Computed values

At the rVV10 level, C₉H₃Cl₂NO₂S (space group C2/c, monoclinic) (3 GPa) shows a mean electron mass of 4.45 electron masses.
According to hybrid DFT (HSE06), titanium monosilicide (space group P2₁3, cubic) (cell parameters taken from MnSi) has a calculated band gap of 0.00 eV. Experiment gives unstrained TiSi (Pnma) a band gap of 0 eV (metallic, no gap).
At the DFT (r2SCAN) level, Zr₄HfVN₆ (zirconium hafnium vanadium nitride) (space group C2/m, monoclinic) shows an elastic Debye temperature of 484.6 K.
At the r2SCAN-L level, Mn₃Ge (manganese germanide) (space group I4/mmm, tetragonal) shows a density of states within about 0.2 eV of the Fermi level of 0.541 states/eV per atom, a mean Fermi velocity of 3.119 10⁵ m/s, a spin polarisation near the Fermi level of -62.48 % and a largest spin moment on one atom of 2.931 μB. Experimentally, it has an ordered moment of 3.3 μB (D0_22, for Mn, 298 K, composition Mn3.4Ge, site I, alternative solution).
At the DFT (r2SCAN) level, Fe₁₁Si (iron silicide) (space group Cmmm, orthorhombic) (3 GPa) shows a longest distance from Fe to its first shell of neighbours of 2.473 Å and a change in volume of -1.574 %.
At the WC level, the Mg-Au-Ag compound Mg₂Au₃Ag₄ (space group C2/m, monoclinic) shows a density of states within about 0.2 eV of the Fermi level of 0.243 states/eV per atom.
According to PET-OMat-S (machine-learned potential), Mg2BeCd3Se6 (space group P3m1) has a volume of 26.8 Å³ per atom.
According to DFT (r2SCAN), KSbSe₂ (space group P4/mbm, tetragonal) has a volume of 29.5 Å³ per atom. Experiment gives KSbSe2 (P-1) a volume of 30.48 Å³/atom (diffraction).
According to WC, ScCoC₂ (scandium cobalt carbide) (space group Amm2, orthorhombic) (remark: doubtful) has a mean Fermi velocity of 2.420 10⁵ m/s.
According to DFT (r2SCAN), the Mg-Hf-Pt compound MgHf₃Pt₂ (space group P4/mmm, tetragonal) has a density of states within about 0.2 eV of the Fermi level of 0.715 states/eV per atom, a shear modulus (Hill average) of 44.10 GPa, a Young's modulus (Hill average) of 119.8 GPa, an elastic constant C11 of 198.2 GPa, an elastic constant C12 of 139.6 GPa and an elastic constant C13 of 107.1 GPa.
At the PET-MAD-S 1.6 (machine-learned potential) level, TlAgCdS₂ (thallium silver cadmium sulfide) (space group P2/c, monoclinic) shows a bulk modulus of 21 GPa.
According to LC-ωPBE, GdMgAsO (space group P4/nmm, tetragonal) has a net moment of 1.75 μB per atom.
At the DFT-PBEsol level, the Ba-Pb compound BaPb₃ (space group R3̄m, rhombohedral) (-0.8% (0001) biaxial strain) shows a density of states within about 0.4 eV of the Fermi level of 0.484 states/eV per atom, an energy relative to the unstrained cell of 1.023 meV/atom and a mean in-plane stress, positive in tension of -0.572 GPa.
According to PET-OMat-S (machine-learned potential), In2Ga5As6Sb (space group R3m) (remark: without LO-TO splitting) has a top optical phonon of 251 cm⁻¹.
At the WC level, lanthanum yttrium oxide (space group R3̄, rhombohedral) (3 GPa) shows a calculated smallest direct gap of 4.370 eV.
At the OFR2 level, FeSi2 (space group Cmce) (at 4 GPa) shows a hole mass (harmonic mean over directions) of 0.264 m_e. In experiments on FeSi2 (Cmce) at ambient pressure, the hole mass is 0.9 m_e (multi-band fit to Udono's measured conductivity).
At the BLYP level, NiB₂SiO₆ (space group R3̄, rhombohedral) shows a largest spin moment on one atom of 1.614 μB.
According to HISS, In₇GaP₅Sb₃ (space group R3m, rhombohedral) has a calculated smallest direct gap of 0.217 eV.
According to DFT-PBEsol, the Ce-Sn compound CeSn (space group Pm3̄m, cubic) (remark: doubtful) has a density of states within about 0.2 eV of the Fermi level of 3.849 states/eV per atom and an energy relative to the I41/amd structure of 72.40 meV/atom.
At the DFT (r2SCAN) level, Cr₂FeN (chromium iron nitride) (space group P6₃/mmc, hexagonal) shows a bulk modulus of 299 GPa.
At the hybrid DFT (HSE06) level, Si₃Ge₇ (space group I4̄m2, tetragonal) (uniaxial [100] strain of +2.4%, laterally clamped) shows a calculated smallest direct gap of 0.787 eV, an energy relative to the unstrained cell of 5.786 meV/atom and a uniaxial stress, positive in tension of 3.651 GPa.
According to DFT (LDA), NbCo2Ir (space group Fm-3m) (on the lattice of NbCo2Al) has a net moment of 0.39 μB per atom.
At the SevenNet-0 (machine-learned potential) level, the Nb-Mo-Ru-Co compound NbMoRuCo (space group F4̄3m, cubic) shows a volume of 14.7 Å³ per atom.
According to rev-vdW-DF2, W₃VSe₈ (tungsten vanadium selenide) (space group P6̄m2, hexagonal) (+1.6% (101̄0) biaxial strain) has a density of states within about 0.4 eV of the Fermi level of 0.203 states/eV per atom, a spin polarisation near the Fermi level of -12.71 %, a largest spin moment on one atom of 0.857 μB, an energy relative to the unstrained cell of 3.378 meV/atom and a mean in-plane stress, positive in tension of 1.649 GPa.
According to MACE-MPA-0 (machine-learned potential), the Nb-Pt-Zn compound NbPt₅Zn₂ (space group I4/mmm, tetragonal) (-1% (001) biaxial strain) has an energy relative to the unstrained cell of 2.461 meV/atom and a mean in-plane stress, positive in tension of -2.640 GPa.
According to DFT (r2SCAN), the Co-Ni-Al compound Co₂NiAl₂ (space group R3m, rhombohedral) has a transverse speed of sound in a polycrystal of 3.375 km/s and an elastic Debye temperature of 494.7 K.
According to DFT-PBEsol, Tl₂FeFCl₃ (space group Immm, orthorhombic) (remark: not the ground state; without LO-TO splitting) has a top optical phonon of 389 cm⁻¹.
At the WC level, MnCoSi (space group P-62m) shows a density of states within about 0.2 eV of the Fermi level of 0.757 states/eV per atom, a spin polarisation near the Fermi level of -12.24 % and a largest spin moment on one atom of 2.609 μB. When MnCoSi (Pnma) is measured, the ordered moment is 2.6 μB (for Mn, 4.2 K, neutron diffraction).
According to DFT (LDA), the Co-Ga compound Co₃Ga (space group Cmcm, orthorhombic) (spin-polarized, FM) has a density of states within about 0.2 eV of the Fermi level of 1.040 states/eV per atom, a spin polarisation near the Fermi level of -35.37 % and a largest spin moment on one atom of 1.408 μB.
At the DFT (r2SCAN) level, Hf₄N₃ (hafnium nitride) (space group R3̄m, rhombohedral) shows a lattice constant a of 3.203 Å, a lattice constant c of 31.01 Å, a density of 13.66 g/cm³, a mean distance to the nearest neighbour of 2.245 Å, a shortest distance from N to its first shell of neighbours of 2.221 Å and a longest distance from N to its first shell of neighbours of 2.284 Å. Experiment gives it a = 3.214, c = 31.12 Å (ζ, X-ray powder diffraction).
At the MS-B86bl level, Cs₂CrBr₆ (cesium chromium bromide) (space group Fm3̄m, cubic) shows a density of states within about 0.2 eV of the Fermi level of 1.659 states/eV per atom, a spin polarisation near the Fermi level of 53.19 % and a largest spin moment on one atom of 2.815 μB.
According to DFT (r2SCAN), vanadium digermanide (space group P6₂22, hexagonal) has a density of states within about 0.2 eV of the Fermi level of 0.578 states/eV per atom.